Computed values

Li7BiO6 (R3) by r2SCAN+SOC => volume 9.8 Å³ per atom
ordered Zr0.5Ti0.5Si2 (F222) by PBE => volume 15.5 Å³ per atom
Ga2AlP3 (Cmc2_1), under biaxial strain of +1.6% in the (100) plane by GFN1-xTB (tight binding) => volume 22.6 Å³ per atom
CrSb2 (Pnnm) by vdW-DF-C09 (remark: not the ground state) => volume 21.9 Å³ per atom [measured: volume 22.59 Å³/atom (diffraction)]
CSiO4 (P-3m1) by RPBE => volume 14.2 Å³ per atom
NaLaSn2O6 (Amm2) by PBE => volume 13.9 Å³ per atom
SrZrTe3 (P63/mmc) by PET-OMat-S (machine-learned potential) => volume 33.8 Å³ per atom
In3P2As (P3m1), +1.5% biaxial strain in the (0001) plane by GFN1-xTB (tight binding) => volume 27.5 Å³ per atom
RhPtCo3Al10 (Pm) by PBEsol => volume 15.6 Å³ per atom
ZrSnSe4 (I-4) by LDA => volume 28.9 Å³ per atom
NbWVSi6 (Fmm2) by MACE-MPA-0 (machine-learned potential) => volume 13.6 Å³ per atom
YAl2Si2 (P-3m1) by PET-OMat-S (machine-learned potential) => volume 20.1 Å³ per atom [measured: volume 20.06 Å³/atom (diffraction)]
LiRhIn2 (Fm-3m) by PBE => volume 17.4 Å³ per atom
B1 yttrium arsenide by CHGNet 0.3.0 (machine-learned potential) => volume 24.8 Å³ per atom [measured: volume 24.21 Å³/atom (diffraction)]
LiTi2Cr6O13 (R-3) by PBE+U => volume 11.3 Å³ per atom
LiAlPtSn (F-43m) by MACE-MPA-0 (machine-learned potential) => volume 16.6 Å³ per atom